DFT results

Within DFT-r2SCAN, LiNbO₃ (lithium niobate) (P1̄, triclinic) (remark: without LO-TO splitting) is found to have a top zone-centre optical mode of 786 cm⁻¹. In experiments on LiNbO3 (R-3), the highest zone-centre phonon is 738 cm⁻¹ (powder, Raman scattering).
Al₃FeMnZn (I4/mmm, tetragonal) was studied in DFT-PBEsol, where its elastic stiffness c13 equals 110.9 GPa, its elastic stiffness c33 equals 160.5 GPa, its elastic stiffness c44 equals 113.8 GPa, its maximum atom-resolved spin moment equals 1.290 μB, its Voigt-Reuss-Hill Poisson ratio ν_VRH equals 0.289 and its polycrystalline P-wave velocity equals 6.380 km/s.
Within r2SCAN+rVV10, I₂O₂Pb₂Sr (C2/m, monoclinic) is found to have an avg. NN distance at the I site (2 neighbors) of 3.239 Å.
RbNa2Sc3Te6 (Cm) was studied in DFT-PBEsol, where its formation energy equals -1.17 eV per atom.
Within DFT-HSE06, RbInO2 (R-3m) is found to have a computed band gap of 3.59 eV.
SrGeTa2O8 (C2/m) was studied in CHGNet 0.3.0 (machine-learned potential), where its atomic volume equals 15.7 Å³/atom.
Within DFT-PBEsol, Sr2AgZn (P4/mmm) is found to have a formation energy of -0.17 eV per atom.
Within PET-OMat-S (machine-learned potential), CuPtTi₄ (P4/mmm, tetragonal) (remark: without LO-TO splitting) is found to have a top zone-centre optical mode of 313 cm⁻¹.